Ni3Pd (R-3m) / MACE-MPA-0 (machine-learned potential) / isotropic shear modulus μ (Hill approximation): 86.30 GPa / polycrystalline Young's modulus (Hill): 226.5 GPa / stiffness matrix element C11: 335.0 GPa / stiffness matrix element C12: 148.7 GPa / stiffness matrix element C13: 121.9 GPa / stiffness matrix element C33: 352.2 GPa
Zr3Ta5C8 (R-3m) / MACE-MPA-0 (machine-learned potential) / isotropic shear modulus μ (Hill approximation): 216.1 GPa / polycrystalline Young's modulus (Hill): 536.0 GPa / stiffness matrix element C11: 615.3 GPa / stiffness matrix element C12: 188.8 GPa / stiffness matrix element C13: 218.8 GPa / stiffness matrix element C33: 610.3 GPa
hexagonal CdS / PET-OMat-S (machine-learned potential) / isotropic shear modulus μ (Hill approximation): 17.44 GPa / polycrystalline Young's modulus (Hill): 47.16 GPa / stiffness matrix element C11: 77.25 GPa / stiffness matrix element C12: 44.07 GPa / stiffness matrix element C13: 37.20 GPa / stiffness matrix element C33: 85.89 GPa [experiment: shear modulus = 15 GPa (hexagonal, polycrystal, 293 K), Young's modulus = 42 GPa (hexagonal, polycrystal, 293 K), C11 = 90.7 GPa, C12 = 58.1 GPa (hexagonal, single crystal), C13 = 51 GPa, C33 = 91.83 GPa (wurtzite, single crystal, 300 K, adiabatic)]
InGa3Al2P6 (Pm) / DFT (PBE) / isotropic shear modulus μ (Hill approximation): 45.66 GPa / polycrystalline Young's modulus (Hill): 114.0 GPa / Hill-averaged Poisson ratio: 0.248 / empirically predicted hardness HV: 6.895 GPa / longitudinal sound velocity vl (polycrystalline): 6.155 km s⁻¹
ZnGeTi2O6 (R3) / DFT (PBE) / isotropic shear modulus μ (Hill approximation): 31.43 GPa / polycrystalline Young's modulus (Hill): 87.38 GPa / stiffness matrix element C11: 235.8 GPa / stiffness matrix element C12: 145.4 GPa / stiffness matrix element C13: 91.28 GPa
SnO2 (P3221) / DFT (PBE) / isotropic shear modulus μ (Hill approximation): 4.83 GPa / polycrystalline Young's modulus (Hill): 13.21 GPa / stiffness matrix element C11: 20.26 GPa / stiffness matrix element C12: 14.13 GPa / stiffness matrix element C13: 10.50 GPa [experiment: SnO2 (P42/mnm): Young's modulus = 263 GPa (298 K); SnO2 (rutile, P42/mnm): shear modulus = 101.8 GPa]
TiTaMoAl9 (Fmm2) / MACE-MPA-0 (machine-learned potential) / isotropic shear modulus μ (Hill approximation): 93.64 GPa / polycrystalline Young's modulus (Hill): 231.9 GPa
TaZn2 (Fd-3m), same cell size and shape as HfZn2 / PET-OMat-S (machine-learned potential) / isotropic shear modulus μ (Hill approximation): 62.30 GPa / polycrystalline Young's modulus (Hill): 155.5 GPa / stiffness matrix element C11: 198.7 GPa / stiffness matrix element C12: 55.09 GPa / stiffness matrix element C44: 56.66 GPa
Pb3GeS4 (P4/mmm) / SevenNet-0 (machine-learned potential) / isotropic shear modulus μ (Hill approximation): 26.33 GPa / polycrystalline Young's modulus (Hill): 66.64 GPa / stiffness matrix element C11: 82.55 GPa / stiffness matrix element C12: 50.14 GPa / stiffness matrix element C13: 11.18 GPa / stiffness matrix element C33: 116.0 GPa
Na2VNbO6 (Fm-3m) / DFT (PBEsol) / isotropic shear modulus μ (Hill approximation): 96.96 GPa / polycrystalline Young's modulus (Hill): 249.5 GPa / stiffness matrix element C11: 356.8 GPa / stiffness matrix element C12: 114.1 GPa / stiffness matrix element C44: 83.42 GPa
Mg3HgO4 (P2/m) / r2SCAN meta-GGA / isotropic shear modulus μ (Hill approximation): 66.99 GPa / polycrystalline Young's modulus (Hill): 175.3 GPa / Hill-averaged Poisson ratio: 0.308 / longitudinal sound velocity vl (polycrystalline): 6.095 km s⁻¹ / polycrystalline transverse sound velocity: 3.210 km s⁻¹
Pb3ZrTi2O9 (P4mm) / MACE-MPA-0 (machine-learned potential) / isotropic shear modulus μ (Hill approximation): 23.33 GPa / polycrystalline Young's modulus (Hill): 62.31 GPa / stiffness matrix element C11: 165.0 GPa / stiffness matrix element C12: 79.72 GPa / stiffness matrix element C13: 49.96 GPa / stiffness matrix element C33: 44.99 GPa
Sc3AlN4 (Cmmm) / DFT (PBE) / isotropic shear modulus μ (Hill approximation): 149.5 GPa / polycrystalline Young's modulus (Hill): 360.0 GPa / Hill-averaged Poisson ratio: 0.204 / longitudinal sound velocity vl (polycrystalline): 9.817 km s⁻¹ / polycrystalline transverse sound velocity: 5.989 km s⁻¹
ZnCd3Se2Te2 (P3m1) / SevenNet-0 (machine-learned potential) / isotropic shear modulus μ (Hill approximation): 11.43 GPa / polycrystalline Young's modulus (Hill): 31.27 GPa / stiffness matrix element C11: 53.07 GPa / stiffness matrix element C12: 33.15 GPa / stiffness matrix element C13: 28.91 GPa / stiffness matrix element C33: 68.78 GPa
zinc-blende InAs (F-43m) / DFT-LDA / isotropic shear modulus μ (Hill approximation): 28.11 GPa / polycrystalline Young's modulus (Hill): 72.85 GPa / energy difference ΔE with respect to the wurtzite phase: -9.20 meV per atom [experiment: shear modulus = 28 GPa, Young's modulus = 74 GPa]
In2GeSiO7 (Cm) / SevenNet-0 (machine-learned potential) / isotropic shear modulus μ (Hill approximation): 48.08 GPa / polycrystalline Young's modulus (Hill): 128.8 GPa / Hill-averaged Poisson ratio: 0.340 / longitudinal sound velocity vl (polycrystalline): 6.194 km s⁻¹ / polycrystalline transverse sound velocity: 3.051 km s⁻¹ / elastic Debye temperature θD: 434.5 K
TiSiO4 (F-43m) / DFT-LDA / isotropic shear modulus μ (Hill approximation): 25.41 GPa / polycrystalline Young's modulus (Hill): 71.25 GPa / stiffness matrix element C11: 143.7 GPa / stiffness matrix element C12: 109.7 GPa / stiffness matrix element C44: 33.26 GPa
Co3Fe (C2/m) / EAM (force field) / isotropic shear modulus μ (Hill approximation): 51.53 GPa / polycrystalline Young's modulus (Hill): 139.9 GPa / Hill-averaged Poisson ratio: 0.358 / longitudinal sound velocity vl (polycrystalline): 5.197 km s⁻¹ / polycrystalline transverse sound velocity: 2.446 km s⁻¹ / elastic Debye temperature θD: 366.2 K
ZrTi4N5 (R-3m) / GFN1-xTB (tight binding) / isotropic shear modulus μ (Hill approximation): 119.9 GPa / polycrystalline Young's modulus (Hill): 307.7 GPa / stiffness matrix element C11: 407.7 GPa / stiffness matrix element C12: 165.3 GPa / stiffness matrix element C13: 146.9 GPa / stiffness matrix element C33: 391.7 GPa
MnZrO3 (R3c) / rigid-ion Morse (force field) / isotropic shear modulus μ (Hill approximation): 93.07 GPa / polycrystalline Young's modulus (Hill): 237.5 GPa / Hill-averaged Poisson ratio: 0.276 / longitudinal sound velocity vl (polycrystalline): 7.591 km s⁻¹ / polycrystalline transverse sound velocity: 4.223 km s⁻¹ / elastic Debye temperature θD: 605.7 K
NaLiAg2Se2 (P4mm) / DFT (PBEsol) / isotropic shear modulus μ (Hill approximation): 14.50 GPa / polycrystalline Young's modulus (Hill): 39.14 GPa / stiffness matrix element C11: 78.34 GPa / stiffness matrix element C12: 20.72 GPa / stiffness matrix element C13: 32.33 GPa / stiffness matrix element C33: 62.15 GPa
Sn2GeSi3N8 (Pm) / SevenNet-l3i5 (machine-learned potential) / isotropic shear modulus μ (Hill approximation): 57.63 GPa / polycrystalline Young's modulus (Hill): 154.8 GPa / Hill-averaged Poisson ratio: 0.343 / empirically predicted hardness HV: 8.702 GPa / longitudinal sound velocity vl (polycrystalline): 7.235 km s⁻¹ / polycrystalline transverse sound velocity: 3.536 km s⁻¹
Ag4AsCl (R-3m) / PET-MAD-S 1.6 (machine-learned potential) / isotropic shear modulus μ (Hill approximation): 6.94 GPa / polycrystalline Young's modulus (Hill): 19.74 GPa / stiffness matrix element C11: 88.80 GPa / stiffness matrix element C12: 43.00 GPa / stiffness matrix element C13: 31.46 GPa / stiffness matrix element C33: 38.11 GPa
Sn2Si3Ge5 (Imm2) / SevenNet-0 (machine-learned potential) / isotropic shear modulus μ (Hill approximation): 16.62 GPa / polycrystalline Young's modulus (Hill): 45.22 GPa / Hill-averaged Poisson ratio: 0.360 / empirically predicted hardness HV: 2.510 GPa / longitudinal sound velocity vl (polycrystalline): 4.058 km s⁻¹ / polycrystalline transverse sound velocity: 1.898 km s⁻¹